Calculated properties

| formula | space group | system | functional | remark | energy of formation [eV/atom] | experiment |
|---|---|---|---|---|---|---|
| C54 TiGe2 | Fddd | - | DFT-PBE | doubtful: it includes the strain energy of another functional's geometry | -0.41 | - |
| monoclinic ZrO2 | P21/c | - | DFT (LDA) | doubtful: it includes the strain energy of another functional's geometry | -3.88 | formation enthalpy = -1101 kJ/mol, or -3.804 eV/atom (monoclinic) |
| rhombohedral ordered Ga₀.₂Al₀.₈Sb | R3m, rhombohedral | - | DFT-r2SCAN | doubtful: it includes the strain energy of another functional's geometry | -0.25 | - |
| monoclinic HfNbS₄ | P2/m, monoclinic | - | DFT (LDA) | doubtful: it includes the strain energy of another functional's geometry | -1.42 | - |
| Ge4S2SeTe | Pm | - | rVV10 | - | -0.27 | - |
| HfZrS2Te2 | P3m1 | - | r²SCAN+D3(BJ)-ATM | - | -1.44 | - |
| tetragonal Ti₂Cu | I4/mmm, tetragonal | - | DFT-PBEsol | - | -0.12 | formation enthalpy = -0.08499 eV/atom (calorimetry) |
| rhombohedral MgSnAs₂ | R3m, rhombohedral | - | DFT-PBE | - | -0.26 | - |
| rhombohedral ordered In₀.₅Ga₀.₅P₀.₇₅As₀.₂₅ | R3m, rhombohedral | - | PBE+D3 | doubtful: it includes the strain energy of another functional's geometry | -0.30 | - |
| monoclinic ordered Ba₀.₅Sr₀.₅Rh₂Ge₂ | C2/m, monoclinic | - | DFT-PBEsol | - | -0.78 | - |
| rhombohedral RuPdSi₄ | R3̄m, rhombohedral | - | AM05 | doubtful: it includes the strain energy of another functional's geometry | -0.36 | - |
| InGaAl2Sb2As2 | Pm | - | DFT-PBEsol | - | -0.17 | - |
| orthorhombic ordered Sc₀.₆₂₅Al₀.₂₅In₀.₁₂₅N | Cmm2, orthorhombic | - | DFT-r2SCAN | doubtful: it includes the strain energy of another functional's geometry | -1.63 | - |
| tetragonal Ti₂ZrSnO₈ | I4̄, tetragonal | - | SevenNet-l3i5 (machine-learned potential) | - | -2.68 | - |
| monoclinic TaMoSe₄ | Cm, monoclinic | freestanding sheet, 1 layer thick | PET-OMat-S (machine-learned potential) | doubtful: it includes the strain energy of another functional's geometry | -0.74 | - |
| rhombohedral YSc₂InN₄ | R3̄m, rhombohedral | - | DFT-PBE | - | -1.27 | - |
| orthorhombic In₆P₂Sb₃As | Pmm2, orthorhombic | - | AM05 | doubtful: it includes the strain energy of another functional's geometry | -0.12 | - |
| monoclinic Ti₄CoIrNi₂Si₄ | Pm, monoclinic | - | DFT-PBEsol | doubtful: it includes the strain energy of another functional's geometry | -0.92 | - |
| tetragonal LaOCl | P4/nmm, tetragonal | - | DFT-PBE | doubtful: it includes the strain energy of another functional's geometry | -3.27 | formation enthalpy = -1014 kJ/mol (powder, average of published experimental values) |
| monoclinic Nb₃W₃C₅ | Cm, monoclinic | - | PET-MAD-S 1.6 (machine-learned potential) | - | -0.29 | - |
| fluorite-type CoSi2 | Fm-3m | - | AM05 | doubtful: it includes the strain energy of another functional's geometry | -0.61 | formation enthalpy = -24.6 kcal/mol (298 K) |
| monoclinic ordered Cd₀.₅Hg₀.₅S | Cm, monoclinic | - | DFT-PBEsol | - | -0.40 | - |
| tetragonal ordered Ta₁.₅Nb₀.₅CN | I4/mmm, tetragonal | - | PET-OMAD-S (machine-learned potential) | - | -0.90 | - |
| cubic ordered YbSe₀.₇₅S₀.₂₅ | Pm3̄m, cubic | - | r²SCAN+rVV10 | doubtful: it includes the strain energy of another functional's geometry | -2.54 | - |
| β-Cu₂HgI₄ | - | - | PET-OMat-S+D3(BJ) (machine-learned potential) | - | -0.42 | - |
| MoP2 | C2/m | - | DFT-PBEsol | - | -0.61 | - |
| InGa4P2Sb3 | Imm2 | - | DFT (LDA) | - | -0.16 | - |
| rhombohedral CaZrS₃ | R32, rhombohedral | - | DFT-PBE | - | -1.71 | - |
| Bi2Sb2Se3S3 | Cm | - | SevenNet-l3i5+D3(BJ) (machine-learned potential) | - | -0.37 | - |
| triclinic ordered GaSb₀.₄P₀.₄As₀.₂ | P1, triclinic | - | PET-OMat-S+D3(BJ) (machine-learned potential) | - | -0.23 | - |
| monoclinic ordered In₀.₅Al₀.₅As₀.₅Sb₀.₅ | Pm, monoclinic | - | DFT (LDA) | - | -0.21 | - |
| cubic ordered MgTe₀.₂₅S₀.₇₅ | Pm3̄m, cubic | - | PET-OMAD-S (machine-learned potential) | - | -1.22 | - |